DFT results

PBEsol gives the (11-20) rhombohedral ordered InP0.5As0.5 surface (space group R3m, No. 160) (4.2 Å slab) an ionization energy of 5.2 eV.
PW91 predicts that a two-dimensional (2D) nanosheet of BiSbSe2Te has an ionization energy of 5.6 eV.
PBEsol+D3 predicts that the (11-20) trigonal Zn2CdO3 surface (space group P3m1, No. 156) (5.1 Å slab) has an ionization energy of 5.7 eV.
PBE+D3(BJ)+U predicts that the (10-10) surface of wurtzite ZnO (space group P63mc) (5.6 Å film) has an ionization energy of 6.2 eV. As measured, the (10-10) surface of ZnO (P63mc) has an ionisation energy of 7.82 eV ((10-10) face).
PBE gives the (11-20) surface of 2H-CuGaO2 (space group P63/mmc) (7.6 Å film) an ionization energy of 4.8 eV.
LDA+U gives a two-dimensional (2D) nanosheet of orthorhombic ordered VOCl0.5Br0.5 (space group Pmm2, No. 25) (2-layer stack) (remark: doubtful) an ionization energy of 6.4 eV.
HSE06@PBE gives the (010) orthorhombic Si3GeSn2 surface (space group Imm2, No. 44) (film thickness: 8.3 Å, termination: H) an ionization energy of 4.7 eV.
optB86b-vdW gives the (11-20) surface of BeZnO2 (space group P3m1) (4.5 Å film) an ionization energy of 6.4 eV.
PBE+D3(BJ) gives the (100) monoclinic CaBa2B2O6 surface (space group C2/m, No. 12) (12.6 Å slab) an ionization energy of 4.0 eV.
HSE06 gives a two-dimensional (2D) nanosheet of GaIn5Se6 an ionization energy of 6.3 eV.
PBE gives the (110) surface of rock-salt LiCl (space group Fm-3m) (3.6 Å film) an ionization energy of 7.1 eV.
LAK predicts that a two-dimensional (2D) nanosheet of germanium selenide has an ionization energy of 4.5 eV.
PBEsol predicts that the (100) orthorhombic GaIn2Sb2As surface (space group Imm2, No. 44) (8.8 Å slab) has an ionization energy of 4.6 eV.
PBE0 predicts that the (11-20) 4H-zinc sulfide surface (7.6 Å slab) has an ionization energy of 7.3 eV. Measurements on ZnS (phase not stated) find an ionisation energy of 7.5 eV (photothreshold).
PBE+D3(BJ) gives a sheet of WMoSe3Te (space group C2/m) (1 layer) (remark: doubtful) an ionization energy of 5.2 eV.
r2SCAN predicts that the (11-20) rhombohedral sodium lanthanum oxide surface (space group R-3m, No. 166) (5.4 Å slab) has an ionization energy of 3.5 eV.